Computed values

| compound | symmetry | case | lab value | theory | remark | result |
|---|---|---|---|---|---|---|
| orthorhombic ordered PbS$_{0.25}$Se$_{0.25}$Te$_{0.5}$ | Pmm2 | - | - | PET-MAD-S 1.6 (machine-learned potential) | - | average volume per atom 31.7 A^3/atom |
| barium magnesium platinum oxide (BaMgPt<sub>6</sub>O<sub>8</sub>) | Pm-3 | - | - | MACE-MPA-0 (machine-learned potential) | - | average volume per atom 12.7 A^3/atom |
| Ti (titanium) | P6/mmm | +2% (10-10) biaxial strain | unstrained Ti (P63/mmc): volume 17.66 Å³/atom (diffraction) | PET-OMAD-S (machine-learned potential) | - | average volume per atom 16.9 A^3/atom |
| PbSb2O6-type strontium metaantimonate | - | ε_[0001] = -2%, uniaxial | - | PBE+D3(BJ) | doubtful | m<sub>h</sub>* (harmonic average over directions) 3.629 m0 |
| mercury zinc selenide (HgZnSe<sub>2</sub>) | P6<sub>3</sub>mc | - | - | Stillinger-Weber (force field) | - | C<sub>44</sub> 17.44 GPa; Poisson's ratio ν<sub>H</sub> in the Hill approximation 0.331; longitudinal acoustic velocity (polycrystalline average) 3.571 km/s; transverse elastic wave velocity in the polycrystal 1.795 km/s; θ<sub>D</sub> from the mean sound velocity 204.2 K |
| tantalum molybdenum sulfide (TaMo<sub>3</sub>S<sub>8</sub>) | Pmm2 | ε_[001] = -2.4%, uniaxial | - | PBE+D3(BJ) | - | density of states within about 0.4 eV of the Fermi energy 0.236 states/eV per atom; elastic strain energy 7.199 meV atom⁻¹; stress along the uniaxial loading direction (positive for tension) -5.347 GPa |
| NiO<sub>2</sub> (nickel(IV) oxide) | - | sheet, in-plane strain: +1.5%, biaxial | - | PBEsol | - | E<sub>vac</sub> − E<sub>CBM</sub> 6.80 eV |
| magnesium cadmium oxide (Mg<sub>2</sub>CdO<sub>3</sub>) | Immm | -1.5% (001) biaxial strain | - | PET-OMat-S+D3(BJ) (machine-learned potential) | - | elastic strain energy 4.635 meV atom⁻¹; average in-plane normal stress (+ tensile, − compressive) -4.672 GPa |
| Li<sub>2</sub>CO<sub>3</sub> (dilithium carbonate) | P6<sub>3</sub>/mcm | - | Li2CO3 (C2/c): volume 9.74 Å³/atom (diffraction) | PBEsol | - | average volume per atom 8.0 A^3/atom |
| In<sub>6</sub>AlAs<sub>5</sub>Sb<sub>2</sub> | Cm | ε_[010] = +1%, uniaxial | - | PBEsol | - | elastic strain energy 0.616 meV atom⁻¹; stress along the uniaxial loading direction (positive for tension) 0.684 GPa |
| magnesium beryllium hydride (MgBe<sub>2</sub>H<sub>6</sub>) | C222 | - | - | mBJ | - | m<sub>h</sub>* (harmonic average over directions) 1.681 m0 |
| Sb | Pm-3m | - | - | PBEsol | - | average band velocity magnitude at E<sub>F</sub> 16.21 10⁵ m/s |
| W<sub>2</sub>S<sub>3</sub>Se | - | sheet, uniaxial strain of +1% in the sheet plane, transverse to the shortest primitive vector | - | LDA | doubtful | E<sub>vac</sub> − E<sub>CBM</sub> 3.81 eV |
| WS<sub>2</sub> (tungsten(IV) sulfide) | P6<sub>3</sub>/mmc | - | highest zone-centre phonon 438 cm⁻¹ (at 300 K, by infrared reflectance, on a pressed pellet) | PBE+D3(BJ) | without LO-TO splitting | highest optical phonon frequency at Γ 438 cm^-1 |
| Ge<sub>2</sub>MoCrTe<sub>6</sub> | - | sheet, uniaxial strain of +1% in the sheet plane, transverse to the shortest primitive vector | - | PW91 | - | net magnetization 0.60 μB/atom |
| cubic SrTiO3 | Pm-3m | -1% uniaxial strain along [110] | - | PW91 | - | elastic strain energy 1.125 meV atom⁻¹; stress along the uniaxial loading direction (positive for tension) -2.750 GPa |
| WPI | - | sheet, in-plane strain: +1.5%, biaxial | - | r2SCAN | doubtful | density of states within about 0.2 eV of the Fermi energy 0.422 states/eV per atom |
| intermetallic MoAg | P-6m2 | - | - | PBEsol | - | density of states within about 0.2 eV of the Fermi energy 0.726 states/eV per atom; average band velocity magnitude at E<sub>F</sub> 6.003 10⁵ m/s |
| In<sub>6</sub>Se<sub>5</sub>S | - | sheet, -2% uniaxial strain along the shortest lattice vector | - | r2SCAN | - | elastic strain energy 2.457 meV atom⁻¹; in-plane uniaxial stress (+ tensile, − compressive) -1.151 N/m |
| Cd<sub>3</sub>Be<sub>3</sub>SSe<sub>5</sub> | P3m1 | - | - | HSEsol | - | calculated band-gap energy 1.75 eV |
| niobium ruthenium oxide (NbRu<sub>3</sub>O<sub>8</sub>) | Cmmm | - | - | r2SCAN | - | density of states within about 0.4 eV of the Fermi energy 0.501 states/eV per atom |
| scandium aluminum nitride (Sc<sub>2</sub>AlN<sub>3</sub>) | I-4m2 | - | - | WC | - | average electron effective mass 0.65 m0 |
| lead zirconium tin selenide (Pb<sub>2</sub>ZrSnSe<sub>6</sub>) | Cm | strained +2.25% in shear between [100] and [010] | - | PBE0@PBE | - | calculated band-gap energy 2.04 eV |
| rutile MnF2 | P42/mnm | - | bulk modulus 89.81 GPa (rutile, 298 K, adiabatic, Hill average from single-crystal elastic constants, ultrasonic pulse) | PBEsol+U | - | compression modulus 98 GPa |
| TaSi<sub>7</sub>C<sub>8</sub> | R3m | ε_[0001] = +0.8%, uniaxial | - | PBE | doubtful: the average over energy may be far from the value at the Fermi level itself, and can even change the other way | density of states within about 0.4 eV of the Fermi energy 0.145 states/eV per atom |
| calcium hafnium aluminum antimonide (CaHfAl<sub>5</sub>Sb<sub>5</sub>) | Cm | +0.5% (010) biaxial strain | - | PBEsol | - | average volume per atom 22.8 A^3/atom |
| Ta3NbC4 | C2/m | -0.8% uniaxial strain along [010] | - | r2SCAN | - | lattice parameter along the a axis 10.51 angstrom; unit-cell parameter b 3.135 angstrom; unit-cell parameter c 5.489 angstrom; density ρ 12.76 g cm⁻³; mean distance to the closest neighbouring atom 2.226 angstrom; minimum first-shell distance around Ta 2.220 angstrom |
| ZrW5N6 | P-31m | - | - | PBE | - | density ρ 14.42 g cm⁻³; mean distance to the closest neighbouring atom 2.196 angstrom; lattice parameter along the a axis 4.999 angstrom; unit-cell parameter c 5.822 angstrom; mean Zr-site bond distance (CN = 6) 2.258 angstrom |
| HfMoCN | R3m | at the lattice parameters of TiMoCN | - | PBEsol | - | density of states within about 0.2 eV of the Fermi energy 0.335 states/eV per atom; average band velocity magnitude at E<sub>F</sub> 5.935 10⁵ m/s |
| GeSi<sub>3</sub> | P3m1 | - | - | r2SCAN | - | lowest ω<sub>opt</sub>(Γ) (< 0 if imaginary) 94.07 cm^-1 |
| ZrMoTe4 | P2/m | - | - | rVV10 | - | average volume per atom 28.3 A^3/atom |
| Si5C3Ge2 | Imm2 | +3% uniaxial strain along [001], other dimensions held | - | LDA | - | density of states within about 0.2 eV of the Fermi energy 0.154 states/eV per atom |